{"formula": "trigonal TaPF", "sg": "P3m1, trigonal", "xc": "PBE+D3(BJ)", "theoretical band-gap energy [eV]": 0.00}
{"formula": "wurtzite ZnO", "sg": "P63mc", "xc": "GGA-PBE", "remark": "without LO-TO splitting", "highest optical phonon frequency at Γ [cm⁻¹]": 511, "experiment": "highest zone-centre phonon 552 cm⁻¹ (the silent B1 mode, at 10 K, by inelastic neutron scattering, on a single crystal)"}
{"formula": "orthorhombic gallium orthovanadate (GaVO₄)", "sg": "Cmmm, orthorhombic", "xc": "rSCAN", "theoretical band-gap energy [eV]": 0.67}
{"formula": "tetragonal NaMgSb", "sg": "P4/nmm, tetragonal", "xc": "PBEsol+D3(BJ)-ATM", "stiffness matrix element C33 [GPa]": 60.83, "stiffness matrix element C44 [GPa]": 13.19, "Poisson's ratio νH in the Hill approximation": 0.266, "longitudinal wave velocity of the polycrystalline aggregate [km s⁻¹]": 3.926, "transverse acoustic velocity vT in polycrystalline form [km s⁻¹]": 2.216, "θD^el [K]": 249.1}
{"formula": "monoclinic In₇GaAs₆Sb₂", "sg": "Pm, monoclinic", "case": "-0.8% (100) biaxial strain", "xc": "GGA-PBEsol", "volume per atom [Å3/atom]": 28.7}
{"formula": "rhombohedral InAlSb₂", "sg": "R3m, rhombohedral", "case": "sheared by +4.5% between the [1-100] and [0001] axes", "xc": "PET-OMat-S (machine-learned potential)", "frequency of the lowest Γ-point optical mode (negative values denote imaginary frequencies) [cm⁻¹]": 36.15}
{"formula": "hcp elemental cadmium", "sg": "P6₃/mmc, hexagonal", "xc": "PET-MAD-S 1.6 (machine-learned potential)", "remark": "doubtful: it relaxed to a cell whose proportions differ from the given one's by over 8%", "frequency of the lowest Γ-point optical mode (negative values denote imaginary frequencies) [cm⁻¹]": 30.57}
{"formula": "monoclinic ScInN₂", "sg": "Cm, monoclinic", "case": "uniaxial strain ∥ [010]: -2.25%", "xc": "PET-MAD-S 1.6+D3(BJ) (machine-learned potential)", "volume per atom [Å3/atom]": 11.6}
{"formula": "monoclinic Ta₂GeSi₃", "sg": "C2, monoclinic", "xc": "GGA-PBEsol", "formation energy per atom [eV per atom]": -0.45}
{"formula": "rhombohedral In₂Ga₂NAs₃", "sg": "R3m, rhombohedral", "xc": "GGA-PBE", "volume per atom [Å3/atom]": 23.1}
{"formula": "scrutinyite-type tin(IV) oxide", "xc": "GGA-PBE", "modulus of rigidity (Hill average) [GPa]": 78.18, "polycrystalline Young's modulus (Hill) [GPa]": 203.0, "energy relative to the rutile phase [meV atom⁻¹]": 18.04, "experiment": "SnO2 (P42/mnm): shear modulus 101.7 GPa, Young's modulus 263 GPa (298 K)"}
{"formula": "gamma-Cu₃Sn", "case": "at 3 GPa", "xc": "WC", "average vF [10⁵ m/s]": 12.48}
{"formula": "wurtzite gallium monoarsenide", "xc": "PBE+D4", "modulus of rigidity (Hill average) [GPa]": 42.21, "polycrystalline Young's modulus (Hill) [GPa]": 105.4, "E − EZB [meV atom⁻¹]": 13.55, "Poisson's ratio νH in the Hill approximation": 0.249, "Vickers hardness HV from an empirical formula [GPa]": 6.374, "experiment": "GaAs (F-43m): shear modulus 47 GPa (polycrystal, 298 K), Young's modulus 116 GPa, microindentation hardness 721 kgf/mm²; GaAs (sphalerite, F-43m): Poisson's ratio 0.29"}
{"formula": "orthorhombic Fe₃CoNi₂", "sg": "Pmmm, orthorhombic", "case": "at 5 GPa", "xc": "CHGNet 0.3.0 (machine-learned potential)", "volume per atom [Å3/atom]": 10.6}
{"formula": "zinc-blende cadmium(II) selenide", "sg": "F-43m, cubic", "xc": "r²SCAN", "remark": "doubtful", "volume per atom [Å3/atom]": 28.9, "experiment": "CdSe (P63mc): volume 28.05 Å³/atom (diffraction)"}
{"formula": "rhombohedral Cu₂PtNi", "sg": "R3m, rhombohedral", "xc": "MACE-MPA-0 (machine-learned potential)", "K0 [GPa]": 177}
{"formula": "monoclinic GeSi₂C₂Sn", "sg": "Cm, monoclinic", "case": "uniaxial strain ∥ [010]: +1%", "xc": "optB88-vdW", "near-Fermi-level density of states (DOS, window half-width ≈ 0.2 eV) [states/eV per atom]": 0.047}
{"formula": "Mg3ZnO4", "sg": "Pm-3m", "case": "at 10 GPa", "xc": "r²SCAN", "volume per atom [Å3/atom]": 8.9}
{"formula": "monoclinic Ga₂YBN₄", "sg": "Pm, monoclinic", "xc": "vdW-DF", "theoretical band-gap energy [eV]": 1.52}
{"formula": "orthorhombic BaPbSn₂O₆", "sg": "Pmm2, orthorhombic", "xc": "GGA-PBEsol", "average electron effective mass [m₀]": 0.23}
{"formula": "WMoSe₄", "case": "freestanding sheet", "xc": "GFN1-xTB (tight binding)", "average electron effective mass [m₀]": 0.58}
{"formula": "tetragonal Pb₃SnRu₂O₉", "sg": "P4/mmm, tetragonal", "xc": "HSE03", "theoretical band-gap energy [eV]": 0.00}
{"formula": "PbSn9", "sg": "C2", "case": "at 2 GPa", "xc": "PET-OMat-S (machine-learned potential)", "volume per atom [Å3/atom]": 27.8}
{"formula": "Ag2ThN2", "sg": "P-3", "case": "at 6 GPa", "xc": "GGA-PBEsol", "volume per atom [Å3/atom]": 14.7}
{"formula": "hexagonal diiron silicide (Fe₂Si)", "sg": "P6₃/mmc, hexagonal", "xc": "BLYP", "near-Fermi-level density of states (DOS, window half-width ≈ 0.2 eV) [states/eV per atom]": 0.984, "spin polarisation in the vicinity of the Fermi level [%]": -43.10, "maximum atom-resolved spin moment [μ_B]": 2.049}
{"formula": "cubic RhZr", "sg": "Pm-3m, cubic", "xc": "GGA-PBE", "ρ [g/cm^3]": 9.023, "avg. NN distance rNN [Å]": 2.852, "unit-cell edge length a [Å]": 3.293, "mean bond length between the Rh site and its 8 nearest neighbours [Å]": 2.852, "experiment": "a = 3.255 Å (CsCl-type, high-temperature form)"}
{"formula": "cubic Li₂PdSb", "sg": "F-43m, cubic", "xc": "GGA-PBEsol", "ρ [g/cm^3]": 6.449, "avg. NN distance rNN [Å]": 2.725, "unit-cell edge length a [Å]": 6.294, "mean bond length between the Sb site and its 8 nearest neighbours [Å]": 2.725}
{"formula": "orthorhombic KLaTi₂O₆", "sg": "Amm2, orthorhombic", "case": "uniaxial strain ∥ [100]: +1%", "xc": "GGA-PBEsol", "remark": "doubtful", "hole effective mass (harmonic mean over directions) [m₀]": 1.176}
{"formula": "InAlPAs", "sg": "R3m", "xc": "PBEsol+D3(BJ)", "remark": "without LO-TO splitting", "highest optical phonon frequency at Γ [cm⁻¹]": 430}
{"formula": "trigonal Al₄Se₃S", "sg": "P3m1, trigonal", "xc": "PBE0", "theoretical band-gap energy [eV]": 2.59}
{"formula": "rhombohedral CaFe₂TiO₆", "sg": "R3, rhombohedral", "xc": "GGA-PBEsol", "volume per atom [Å3/atom]": 10.7}
{"formula": "rutile germanium(IV) oxide", "sg": "P4₂/mnm, tetragonal", "case": "+0.5% (001) biaxial strain", "xc": "GGA-PBE", "volume per atom [Å3/atom]": 9.8, "experiment": "unstrained GeO2 (P42/mnm): volume 9.26 Å³/atom (diffraction)"}